BC₂N in Pmm2, orthorhombic, under biaxial strain of -2.25% in the (100) plane, other dimensions fixed
functional: PBE
energy relative to the unstrained cell: 20.47 meV/atom
mean in-plane stress, positive in tension: -25.19 GPa

SrCa₂F₆ in P3̄m1, trigonal
functional: PBEsol
remark: without LO-TO splitting
highest zone-center phonon: 392 cm⁻¹

ordered In₀.₂₅Al₀.₇₅P₀.₅As₀.₅ in Pmm2, orthorhombic, biaxially strained by -1.5% in the (010) plane
functional: GFN1-xTB (tight binding)
energy relative to the unstrained cell: 3.438 meV/atom
mean in-plane stress, positive in tension: -1.655 GPa

InGa₄AlN₆ in P3m1, trigonal
functional: r2SCAN
hole mass (harmonic mean over directions): 0.649 m_e

CaMnFeP₂ in I4̄m2, tetragonal
functional: PET-OMat-S (machine-learned potential)
elastic constant C44: 84.93 GPa
Poisson's ratio (Hill average): 0.142
longitudinal speed of sound in a polycrystal: 6.245 km/s
transverse speed of sound in a polycrystal: 4.034 km/s
elastic Debye temperature: 537.9 K

ordered Cu₃P₁.₅As₀.₅ in R3̄m, rhombohedral
functional: PW91
remark: doubtful
density of states within about 0.2 eV of the Fermi level: 0.599 states/eV per atom

rock-salt TiN in Fm-3m, +1% biaxial strain in the (110) plane
functional: PET-OMAD-S (machine-learned potential)
remark: without LO-TO splitting
highest zone-center phonon: 530 cm⁻¹

α-Bi₂SeO₅, biaxially strained by -4.5% in the (100) plane
functional: r2SCAN+D4
theoretical smallest direct gap: 3.260 eV

wurtzite BAs, biaxially strained by -1% in the (0001) plane
functional: GFN1-xTB (tight binding)
volume: 12.8 Å³ per atom
measured: unstrained BAs (F-43m): volume 13.63 Å³/atom (diffraction)

VNiSi in F4̄3m, cubic, in the TaNiSi lattice
functional: PET-OMat-S (machine-learned potential)
longitudinal speed of sound in a polycrystal: 5.883 km/s
transverse speed of sound in a polycrystal: 3.409 km/s
elastic Debye temperature: 455.8 K

rock salt AgCl in Fm3̄m, cubic, biaxially strained by +3% in the (110) plane
functional: MACE-MPA-0 (machine-learned potential)
volume: 22.6 Å³ per atom
measured: unstrained AgCl (Fm-3m): volume 21.33 Å³/atom (diffraction)

Ti₃Hf₂C₂N₃ in Cm, monoclinic, biaxially strained by -4.5% in the (010) plane
functional: PBEsol
volume: 9.8 Å³ per atom

cubic antiperovskite Ca3GeO in Pm-3m
functional: PET-MAD-S 1.6 (machine-learned potential)
remark: without LO-TO splitting
highest zone-center phonon: 343 cm⁻¹

h-BN in P63/mmc, +1.2% biaxial strain in the (0001) plane
functional: vdW-DF-cx
electron effective mass: 0.44 electron masses

InAl₂N₃ in Cmc2₁, orthorhombic, -0.75% uniaxial deformation along [001]
functional: PBEsol
electron effective mass: 0.23 electron masses

ordered Hf₀.₂₅Zr₀.₇₅N in P4/mmm, tetragonal, biaxially strained by -2.4% in the (001) plane
functional: RPBE
density of states at the Fermi level: 0.298 states/eV per atom

D023 HfAl3 in I4/mmm
functional: r2SCAN
volume: 16.8 Å³ per atom

WO3 in Pm-3m, -1% biaxial strain in the (110) plane
functional: PBE
volume: 13.9 Å³ per atom
measured: unstrained WO3 (P21/c): volume 13.24 Å³/atom (diffraction)

PbSiCSn in P3m1
functional: PBEsol
density of states at the Fermi level: 0.311 states/eV per atom

ordered Ge₀.₅Sn₀.₅Se₂, two-dimensional structure
functional: PBE0@PBE
electron affinity: 5.16 eV

TiMoSe2Te2 in P-6m2
functional: LDA
density of states within about 0.2 eV of the Fermi level: 0.466 states/eV per atom

α-W
functional: CHGNet 0.3.0 (machine-learned potential)
volume: 16.2 Å³ per atom
measured: volume 15.85 Å³/atom (diffraction)

cubic double perovskite Sr₂ZnMoO₆, under biaxial strain of -3% in the (110) plane, other dimensions fixed
functional: PBE
mean in-plane stress, positive in tension: -11.10 GPa

Ag₅InSnSb in Pmm2, orthorhombic, biaxially strained by -1.5% in the (001) plane
functional: PET-OMAD-S (machine-learned potential)
volume: 19.5 Å³ per atom

CsBa₂PI₂ in P6̄m2, hexagonal, in the CsBa₂PBr₂ lattice
functional: LAK
electron effective mass: 0.53 electron masses

VW₂NbS₈ in Pmm2, orthorhombic, biaxially strained by +1.6% in the (010) plane
functional: PBE+D3(BJ)
volume: 18.0 Å³ per atom

NbSiC2 in P-4m2
functional: PBE
density of states within about 0.2 eV of the Fermi level: 0.665 states/eV per atom
mean Fermi velocity: 3.416 10⁵ m/s
Drude plasma energy (mean over directions): 4.549 eV
Drude plasma energy (in the basal plane): 4.895 eV
Drude plasma energy (along c): 3.762 eV
resistivity times mean free path, ρλ (mean over directions): 10.02 10⁻¹⁶ Ω m²

AuTe₂I in Pmma, orthorhombic, -1.6% uniaxial deformation along [010]
functional: r2SCAN
longest distance from Au to its first shell of neighbours: 2.702 Å
mean transverse strain: 0.526 %

Hf₂ZrS₂Se₄, two-dimensional structure, uniaxial strain ε_yy = +1.5%, y in-plane and ⊥ shortest lattice vector
functional: r2SCAN+rVV10
theoretical smallest direct gap: 1.696 eV

In₂S₂Se in P3̄m1, trigonal, in the Sc₂S₂Se lattice
functional: RPBE
theoretical band gap: 0.00 eV

ordered Sn₀.₃₇₅Si₀.₆₂₅ in P4̄3m, cubic, +2.4% uniaxial deformation along [111]
functional: MACE-MPA-0 (machine-learned potential)
energy relative to the unstrained cell: 3.844 meV/atom
uniaxial stress, positive in tension: 1.990 GPa

TiSiC₂ in P3m1, trigonal
functional: PBE
lattice constant a: 3.201 Å
lattice constant c: 10.65 Å
density: 3.513 g/cm³
mean distance to the nearest neighbour: 1.947 Å
shortest distance from Si to its first shell of neighbours: 1.899 Å
longest distance from Si to its first shell of neighbours: 1.943 Å